First-principles data

We ran HSE06 on Ga2Al2B2Sb3P3 in C2 and found that its calculated band gap is 1.01 eV.
When FeGe2 in I4/mcm (-0.8% uniaxial strain along [001]) is calculated with r2SCAN, the total magnetic moment per atom is 0.56 μB per atom.
When ordered In1.5Al0.5O3 in No. 187 ([11-20] axis strained uniaxially by +1.6%) is calculated with G0W0+BSE, the refractive index n at 589 nm with electron-hole interaction is 1.993.
We ran PBEsol on YScB4 in No. 51 (SL with (m, n) = (2, 2)) and found that its resistivity ρ at 300 K is 12.5 micro-ohm cm.
When Cd4Hg2Se2TeS3 in C2 is calculated with Stillinger-Weber (force field), the V/N is 27.3 Å^3/atom.
When SrNiZnGa in No. 160 (lattice fixed to that of SrAgZnGa) is calculated with BEEF-vdW (remark: without LO-TO splitting), the highest phonon wavenumber at q = 0 (without LO–TO splitting) is 139 cm-1.
When unstrained ZnO (wurtzite, P63mc) is measured, the band gap is 3.2 eV. We ran HSE06 on ZnO in P42/mnm (+2.4% uniaxial strain along [001], other dimensions held) and found that its calculated direct band gap is 2.338 eV.
As measured, Bi2S3 (Pnma) has a volume of 25.36 Å³/atom (diffraction). When stibnite-type Bi2S3 is calculated with PET-OMAD-S+D3(BJ) (machine-learned potential), the V/N is 22.9 Å^3/atom.
We ran PET-MAD-S 1.6 (machine-learned potential) on Ba2IrO4 in No. 139 (biaxially strained by -0.5% in the (110) plane) and found that its V/N is 15.2 Å^3/atom.
We ran optB88-vdW on CdAu2F8 in No. 12 and found that its softest optical mode frequency at q = 0 (negative if unstable) is -35.69 cm-1.
Experimentally, FeAsS (P21/c) at ambient pressure has a volume of 14.62 Å³/atom (diffraction). When FeAsS in No. 14 (under 4.5 GPa pressure) is calculated with PBEsol, the V/N is 13.5 Å^3/atom.
We ran r2SCAN on CaTeO4 in No. 13 (lattice fixed to that of CaWO4) (remark: without LO-TO splitting) and found that its highest phonon wavenumber at q = 0 (without LO–TO splitting) is 826 cm-1.
We ran PBEsol on SrLaAg2Ge2 in No. 164 (remark: without LO-TO splitting) and found that its highest phonon wavenumber at q = 0 (without LO–TO splitting) is 184 cm-1.
When W3VCN in No. 44 (biaxially strained by -1.5% in the (010) plane) is calculated with PET-MAD-S 1.6 (machine-learned potential), the V/N is 11.6 Å^3/atom.
We ran LDA on ordered In0.5Al0.5P0.5As0.5 in No. 115 and found that its ΔH_f is -0.36 eV per atom.
When RuLiO3 in No. 47 is calculated with PBEsol, the ΔH_f is -1.20 eV per atom.
In the lab, ScB2 (P6/mmm) shows a = 3.147, c = 3.516 Å (AlB2 type, 298 K) and a density of 3.67 g/cm³ (hexagonal, theoretical density). When AlB2-type ScB2 in No. 191 is calculated with PBEsol, the lattice constant a is 3.128 Å, the cell length c is 3.489 Å, the theoretical density is 3.739 g/cm^3, the ⟨d_NN⟩ is 2.041 Å, the shortest Sc nearest-neighbour distance is 2.511 Å and the maximum first-shell Sc–neighbour separation r_max is 2.511 Å.
We ran r2SCAN on In5NP4 in No. 82 and found that its softest optical mode frequency at q = 0 (negative if unstable) is 75.11 cm-1, its lattice thermal conductivity (κ_xx + κ_yy + κ_zz)/3 at 300 K is 36.16 W/m·K, its lattice thermal conductivity perpendicular to the c axis at 300 K is 36.45 W/m·K, its lattice thermal conductivity κ_L along c at 300 K is 35.57 W/m·K and its mean κ_lat of the monoisotopic crystal at T = 300 K is 36.37 W/m·K.
Experimentally, FeNi3 (Cu3Au type (L1_2), Pm-3m) has an ordered moment of 2.97 μB (for Fe, 298 K, neutron diffraction and magnetization). We ran r2SCAN-L on FeNi3 in P4/mmm (remark: not the ground state) and found that its average DOS within approximately ±0.4 eV of the Fermi level is 1.119 states/eV per atom, its spin polarization near the Fermi level is -17.84 % and its largest atomic spin magnetic moment is 3.050 Bohr magnetons.
In experiments on unstrained MnAlF5 (Cmcm), the volume is 12.03 Å³/atom (diffraction). We ran r2SCAN on MnAlF5 in Immm (+1.6% biaxial strain in the (100) plane) and found that its V/N is 12.4 Å^3/atom.
We ran r2SCAN+rVV10 on TaF2Cl2 in No. 13 (under 4.5 GPa pressure) and found that its average DOS within approximately ±0.2 eV of the Fermi level is 0.349 states/eV per atom.
When PtAl6 in No. 12 is calculated with HSE06, the ΔH_f is -0.33 eV per atom.
When NaLi2MoF6 in R-3 (+1.5% uniaxial strain along [0001]) is calculated with mBJ, the largest atomic spin magnetic moment is 2.741 Bohr magnetons.
We ran AM05 on KLi2Sb in No. 225 and found that its V/N is 23.0 Å^3/atom.